formula; space group; case; theory; remark; result; measured
Ti2TaCu; No. 139; -; PBEsol; -; "density 9.067 g/cm³; average distance from each atom to its closest neighbor 2.745 Å; a-axis lattice constant 4.026 Å; unit-cell edge length c 15.38 Å; average Cu-site bond length (8 nearest neighbors) 2.718 Å"; -
Ti2MoPt; No. 123; -; RPA@r2SCAN; -; formation energy from the elements -0.6 eV atom⁻¹; -
Y3PdIn5; P-62m; +1.5% uniaxial strain along [1-100]; AM05; -; calculated band-gap energy 0.0 eV; -
W2CoNi2Si4; No. 156; -; LDA; -; calculated band-gap energy 0.0 eV; -
ordered In0.6Al0.4P; No. 160; (11-20)-plane biaxial strain: -3%, cell clamped out of plane; LDA; -; electron effective mass m* 0.39 mₑ; -
Ta3CrW2C3; No. 156; constrained to the Ta3NbW2C3 lattice; HSE06; -; density of states within about 0.2 eV of the Fermi energy 0.294 states/eV per atom; -
Cd2SnZn2Te5; No. 8; -; PET-MAD-S 1.6 (machine-learned potential); doubtful: this method may have relaxed the cell to another structure than the given one; V/N 33 Å³ per atom; -
L12 Pt3Ga; No. 221; -; mBEEF; -; V/N 14 Å³ per atom; Pt3Ga (P4/mbm): volume 14.76 Å³/atom (diffraction)
CdZn3Se3Te; R3m; -; PBEsol; -; V/N 25 Å³ per atom; -
MnFe; Pm-3m; -; PBEsol; -; "density 8.620 g/cm³; average distance from each atom to its closest neighbor 2.402 Å; a-axis lattice constant 2.774 Å; min. NN distance for Fe 2.402 Å"; -
BaTaNO2; No. 74; -; r2SCAN; -; directional harmonic mean hole mass ⟨1/m_h*⟩⁻¹ 0.334 mₑ; -
UCu2P2; No. 164; (10-10) biaxial strain, ε = +2.25%; HSE06; -; "density of states within about 0.2 eV of the Fermi energy 0.021 states/eV per atom; spin polarization P close to the Fermi level 99.18 %; largest single-site spin moment (m_max) 1.864 μ_B"; unstrained UCu2P2 (P-3m1): ordered moment 2 μB (for U)
PbCd6S3Se4; No. 160; -; SOGGA; doubtful: it includes the strain energy of another functional's geometry; formation energy from the elements -0.5 eV atom⁻¹; -
ordered Mg0.5Zn0.5Se; No. 187; +3% axial strain in the [0001] direction; PBEsol; -; V/N 24 Å³ per atom; -
Ag2CrO2; No. 164; moments aligned in the same direction; HSE12s; -; largest single-site spin moment (m_max) 2.863 μ_B; -
SrMoTeO6; P312; on the lattice of SrMnTeO6; r2SCAN; -; electron effective mass m* 2.66 mₑ; -